DFT results

| compound | symmetry | case | functional | remark | result | lab value |
|---|---|---|---|---|---|---|
| SrAl2PtO6 | R-3 | - | DFT (PBEsol) | - | hole effective mass (harmonic mean over directions) 2.250 m0; Hill shear modulus 60.16 GPa; E_Hill 154.6 GPa; elastic stiffness coefficient c11 284.5 GPa; elastic stiffness coefficient c12 83.41 GPa | - |
| triclinic C46H44N6Se2 | P-1 | - | r2SCAN+D3(BJ) | without LO-TO splitting | ω_max(Γ) 3251 cm^-1 | - |
| D024 TiNi3 | - | - | HSE06 hybrid DFT | - | theoretical energy gap 0.0 eV | - |
| rhombohedral Zr-Mn-Zn-Hg compound ZrMnZn3Hg | R3m | - | WC | - | average DOS within approximately ±0.2 eV of the Fermi level 0.435 states/eV per atom; near-EF spin polarization -39.28 %; highest spin magnetic moment among all atomic sites 2.448 μ_B | - |
| orthorhombic Lu2Co3NiSi4 (lutetium cobalt nickel silicide) | I2_12_12_1 | - | r2SCAN+rVV10 | doubtful: it includes the strain energy of another functional's geometry | relative energy vs. C222 ordering 2.308 meV atom⁻¹ | - |
| rhombohedral CdGa4Sb4S | R3m | [11-20] axis strained uniaxially by +1.6% | WC | - | total energy per atom referenced to zero strain 1.575 meV atom⁻¹; σ (uniaxial, tension positive) 1.139 GPa | - |
| monoclinic C22F14 | P2_1/c | (010) in-plane biaxial strain of -1% | PET-MAD-S 1.6+D3(BJ) (machine-learned potential) | - | cell volume per atom 11 A^3/atom | unstrained C22F14 (P21/c): volume = 11.07 Å³/atom (173 K, diffraction) |
| orthorhombic Ti-Ta-Co-Al compound Ti2Ta2CoAl7 | Imm2 | (001) in-plane biaxial strain of -0.5% | SOGGA | - | average DOS within approximately ±0.4 eV of the Fermi level 0.587 states/eV per atom; near-EF spin polarization -2.23 %; highest spin magnetic moment among all atomic sites 0.489 μ_B | - |